Formula, Symmetry, Case, Theory, Volume per atom [A^3/atom], experimental value
rutile germanium dioxide, P42/mnm, "(100) biaxial strain, ε = +1%", rigid-ion Morse (force field), 9.5, unstrained GeO2 (P42/mnm): volume 9.21 Å³/atom (diffraction)
InScN2, P-4m2, -0.5% biaxial strain in the (001) plane, DFT (PBEsol), 14.8, -
Zr4ZnGeC2, P-6m2, uniaxial strain ∥ [11-20]: +2.4%, DFT (PBE), 17.1, -
YNbO4, P-4m2, -, DFT (PBE), 11.7, YNbO4 (C2/c): volume 12.22 Å³/atom (diffraction)